Calculated properties

crystal & space group & case & method & remark & result & experiment \\
\hline
tetragonal lithium bismuth telluride (Li$_3$BiTe$_4$) & I4/mmm & - & GGA-PBEsol & - & formation energy -0.5 eV atom⁻¹ & - \\
hexagonal ZnS & - & biaxial ε$_∥$ = +3%, (11$\bar{2}$0) plane & r²SCAN & - & directional harmonic mean hole mass ⟨1/m$_h$*⟩⁻¹ 0.485 m0; total energy per atom referenced to zero strain 14.78 meV atom⁻¹; avg. in-plane stress (+ = tension) 4.265 GPa & unstrained ZnS (P63mc): hole mass = 1.4 m_e (along c, top) \\
orthorhombic Ag$_2$AsOF$_5$ & Imm2 & biaxial ε$_∥$ = -1%, (001) plane & HSE & - & cell parameter a 6.286 Å; cell length b 7.768 Å; unit cell dimension c 6.545 Å; calculated density 4.174 g cm⁻³; ⟨d$_{NN}$⟩ 1.852 Å; minimum first-shell distance around F 1.766 Å & - \\
Zr3Ru2Si4 & C2/m & - & PET-OMat-S (machine-learned potential) & - & formation energy -0.8 eV atom⁻¹ & - \\
hexagonal iron titanium arsenide (FeTiAs) & P$\bar{6}$2m & - & DFT-LDA & - & total magnetic moment per atom 0.5 μB/atom & - \\
hexagonal lanthanum platinum arsenide (La$_2$PtAs$_2$) & P6$_3$/mmc & - & MS0 & doubtful: it includes the strain energy of another functional's geometry & formation energy -1.5 eV atom⁻¹ & - \\
tetragonal intermetallic HfMn$_2$Ni$_9$ & P4/mmm & +0.75% uniaxial strain parallel to [100] & HSE & - & total magnetic moment per atom 1.0 μB/atom & - \\
monoclinic Sr$_2$P$_2$O$_2$Se$_3$ & C2/m & - & r²SCAN & - & formation energy -1.6 eV atom⁻¹ & - \\
orthorhombic C$_3$H$_5$I$_5$NNb & Pna2$_1$ & - & r²SCAN+D3(BJ) & - & directional harmonic mean hole mass ⟨1/m$_h$*⟩⁻¹ 3.287 m0 & - \\
trigonal strontium gold zinc arsenide (Sr$_3$Au$_2$Zn$_2$As$_4$) & P$\bar{3}$m1 & - & HSE & doubtful: it includes the strain energy of another functional's geometry & formation energy -0.9 eV atom⁻¹ & - \\
rhombohedral intermetallic Zr$_2$FeAl$_3$ & R$\bar{3}$m & noncollinear tetrahedral spin configuration & GGA-PBEsol & - & ⟨d$_{NN}$⟩ 2.701 Å & - \\
trigonal MoTaSi$_2$C$_4$ & P3m1 & P3m1 configuration, 30% heteroatomic pairs & r²SCAN & - & atomic volume 12 Å^3/atom & - \\
Ca2ScPt7P3 & I-4m2 & - & SG4 & - & atomic volume 17 Å^3/atom & - \\
orthorhombic intermetallic Fe$_6$GaAl$_5$ & Cmmm & FM ordering & vdW-DF-C09 & - & total magnetic moment per atom 0.3 μB/atom & - \\
Rb2SnPbAsBi & P3m1 & P3m1 order with 0% unlike pairs & HSE & - & cell parameter a 4.453 Å; unit cell dimension c 13.45 Å; calculated density 5.613 g cm⁻³; ⟨d$_{NN}$⟩ 3.137 Å & - \\
orthorhombic C$_3$Te$_2$ & Cmce & under an applied pressure of 8 GPa & DFT-LDA & - & density of states within about 0.4 eV of the Fermi energy 0.394 states/eV per atom & - \\
cubic manganese germanide (Mn$_3$Ge) & Pm$\bar{3}$n & in the Mo$_3$Ge lattice & HSE & - & total magnetic moment per atom 2.9 μB/atom & unstrained Mn3Ge (D0_22, I4/mmm): saturation moment per atom = 0.23 μB (298 K, composition Mn3.4Ge) \\
Ca & I4/mmm & - & GGA-PBEsol & - & second-order elastic constant C$_{44}$ 15.72 GPa & - \\
stannite Cu2ZnGeSe4 & I-42m & - & r²SCAN+SOC & doubtful: it includes the strain energy of another functional's geometry & formation energy -0.4 eV atom⁻¹ & - \\
monoclinic vanadium bromide (VBr$_3$) & C2/m & spins antiparallel between neighbouring (100) planes & HSE06+D3(BJ) & - & maximum atom-resolved spin moment 1.890 Bohr magnetons; ΔE with respect to the FM-initialized state -7.98 meV per V atom & - \\
tetragonal AlZnCo$_2$Rh$_2$Ti$_2$ & P$\bar{4}$m2 & - & GGA-PBEsol & - & atomic volume 13 Å^3/atom & - \\
ZrGa6 & Fm-3m & - & HSE & - & formation energy -0.3 eV atom⁻¹ & - \\
trigonal intermetallic NiSn$_4$ & P3$_1$21 & - & r²SCAN+rVV10 & - & density of states within about 0.4 eV of the Fermi energy 0.417 states/eV per atom & - \\
Ca5PdAg4 & P4/mmm & +0.5% uniaxial strain along [100] & HSE & - & theoretical E$_{gap}$ 0.0 eV & - \\
orthorhombic intermetallic IrCuAl & Imma & - & r²SCAN & - & atomic volume 13 Å^3/atom & - \\
rhombohedral barium cobalt nickel oxide (BaCoNi$_3$O$_8$) & R$\bar{3}$m & - & WC & - & theoretical E$_{gap}$ 0.0 eV & - \\
triclinic ordered KSbTe$_{0.5}$Se$_{1.5}$ & P1 & - & DFT-LDA & doubtful: it includes the strain energy of another functional's geometry & formation energy -0.6 eV atom⁻¹ & - \\
La2AsBi & R-3m & - & r²SCAN & - & atomic volume 33 Å^3/atom & - \\
calcium ferrite-type CaAl2O4 & Pnma & at 8 GPa & GGA-PBEsol & - & effective mass of electrons 0.81 m0 & - \\
UReB3 & P63/mmc & +2.4% uniaxial strain along [11-20] & r²SCAN & - & mean strain normal to the load axis -0.437 % & - \\
monoclinic cesium barium lead telluride (Cs$_2$BaPb$_2$Te$_4$) & C2/m & strained +1.2% in shear between [001] and [010] & MS1 & - & theoretical min. direct gap 0.992 eV & - \\
Ti3MoSi4C8 & R3m & at 3 GPa & MS1 & - & density of states within about 0.4 eV of the Fermi energy 0.213 states/eV per atom & - \\